Simulation summary

NiCuGa<sub>4</sub> in Fmmm, Li<sub>Ni</sub> defect, 1/4 substitution by DFT-LDA (remark: doubtful: it includes the strain energy of another functional's geometry) → substitution energy 0.9 eV
BaMgZn<sub>2</sub> in R-3m, Ag<sub>Mg</sub> defect, with 25% silver by r2SCAN+SOC → density of states within about 0.4 eV of the Fermi level 0.634 states/eV per atom
CrNi<sub>5</sub>Zn<sub>4</sub>(110) in P4/mmm, slab thickness = 7.3 Å by HSEsol → theoretical band gap 0.0 eV
CaMg2Cu4 in I4/mmm, neutral Ca vacancy, 28-atom cell, from the pure elements by DFT (PBEsol) → formation energy 2.9 eV
Ru<sub>3</sub>Ir<sub>2</sub> in P-6m2 by r2SCAN+SOC → density of states within about 0.4 eV of the Fermi level 0.873 states/eV per atom
PtTe in R-3m by r2SCAN+D3(BJ) → volume 23 Å³ per atom [expt.: volume 22.65 Å³/atom (diffraction)]
NaLi<sub>2</sub>Sb in Fm-3m by PET-MAD-S 1.6 (machine-learned potential) → volume 20 Å³ per atom
Cu<sub>3</sub>NiTe<sub>3</sub>Se in R3m by DFT-LDA (remark: doubtful: it includes the strain energy of another functional's geometry) → energy of mixing from Cu3NiTe4 and Cu3NiSe4 in the P-43m structure -7.261 meV/atom
CuInCl<sub>4</sub> in I-4 by DFT (PBEsol) (remark: doubtful) → static dielectric constant 6
carbon nitride imide (HC<sub>2</sub>N<sub>3</sub>), (110) face, slab thickness = 7.7 Å by DFT (PBEsol) → ionization potential 6.6 eV
SrMg<sub>2</sub>CrN<sub>4</sub>(010) in Pmn2<sub>1</sub>, slab thickness = 11.2 Å by SevenNet-0 (machine-learned potential) → surface energy 0.8 J/m²
TaMn(110) in Pm-3m, slab thickness = 12.8 Å by HISS → theoretical band gap 0.0 eV
CrRu<sub>5</sub> in Cm by r2SCAN meta-GGA → elastic Debye temperature 565.1 K
LaCuAuGe<sub>2</sub>(100) in I-4m2, slab thickness = 10.7 Å by r2SCAN+rVV10+SOC → work function 4.0 eV
IrPtNi<sub>2</sub>Al<sub>4</sub> in Cm, Cu<sub>Ni</sub> defect (next to 8 Al, 4 Ir, 1 Ni and 1 Pt), 1/8 substitution by r2SCAN meta-GGA → substitution energy 0.7 eV
BaAgSn in P2<sub>1</sub>3 by DFT (PBEsol) → volume 32 Å³ per atom